How well do first-principles methods describe K2Ni(CO3)2·4H2O (P21/c)?

Volume: calculated: r²SCAN+U+rVV10 9.76 Å³/atom | lab: 10.17 Å³/atom (293 K, diffraction)